SrMgAg2Zn2 in P-3m1 | r²SCAN | cell volume per atom 22 Å³/atom
Ni1 Pt5 in Pm | GGA-PBEsol | cell volume per atom 14 Å³/atom
Ag1 Cs1 F3 in I4/mcm | GGA-PBEsol | cell volume per atom 17 Å³/atom; vs observed: volume = 17.94 Å³/atom (diffraction)
Ta1 W2 in P21/m | HSE06 | cell volume per atom 16 Å³/atom
Cd6 S7 Se2 Te1 Zn4 in Pm | Stillinger-Weber (force field) | cell volume per atom 24 Å³/atom
Ta2MoCo5 in Pmmm | PET-OMat-S (machine-learned potential) | cell volume per atom 13 Å³/atom
Hg3 Se4 Zn1 in Cm | Stillinger-Weber (force field) | cell volume per atom 27 Å³/atom
Ga2 Ni4 Sc1 Zr1 in Amm2 | HSE06 | cell volume per atom 14 Å³/atom